Crystal  Symmetry  Case  Theory  Result  experimental value
InScNP  P3m1  -  GGA-PBE  enthalpy of formation -0.64 eV per atom  -
monoclinic YSc4GaN6  #8  in the YSc4InN6 lattice  r²SCAN  electron band mass 0.34 m0  -
tetragonal niobium nitride  #109  -  LDA  bulk modulus 355 GPa  NbN (hexagonal epsilon, P63/mmc): bulk modulus = 373 GPa (ceramic, 300 K, ultrasonic measurements)
rhombohedral LaTi2BiO6  #155  -  r²SCAN  lattice constant a 5.694 Å; c-axis length 13.06 Å; density 7.328 g/cm³; ⟨d_NN⟩ 2.092 Å; shortest La–X distance (X in the first shell) 2.435 Å; longest La bond length in the first coordination shell 2.758 Å  -